When SrMg2CaH8 (P-3m1) is calculated with LDA, the electron effective mass is 0.53 electron masses.

We ran HSE03 on HfNbTi<sub>2</sub>O<sub>8</sub> (Cmmm, no. 65) and found that its magnetic moment is 0.08 μB per atom.

We ran PET-OMat-S (machine-learned potential) on monoclinic Hf2ZrCrC4 (C2/m) and found that its shear modulus (Hill average) is 144.4 GPa, its Young's modulus (Hill average) is 355.7 GPa, its Poisson's ratio (Hill average) is 0.231, its longitudinal speed of sound in a polycrystal is 6.528 km/s, its transverse speed of sound in a polycrystal is 3.859 km/s and its elastic Debye temperature is 560.1 K.

When CsCuO (Cmcm, no. 63) is calculated with rSCAN (remark: doubtful: it includes the strain energy of another functional's geometry), the formation energy is -1.06 eV per atom.

We ran PBE+U on Mn2NiVO6 (P21/m) and found that its formation energy is -1.89 eV per atom.

When SnS2 (P63/mmc) is calculated with PBE+D3(BJ), the energy relative to the P63mc structure is 276.4 meV/atom.

We ran rSCAN on magnesium silicon nitride (R3m, no. 160) and found that its computed smallest direct gap is 2.093 eV. Measurements on MgSiN2 (Pna21) find a smallest direct gap of 6.35 eV (film, optical transmittance).

When niobium phosphide (I4<sub>1</sub>md, no. 109) (-1.5% equibiaxial strain in (110)) is calculated with SevenNet-0 (machine-learned potential), the energy relative to the unstrained cell is 7.006 meV/atom and the mean in-plane stress, positive in tension is -4.747 GPa.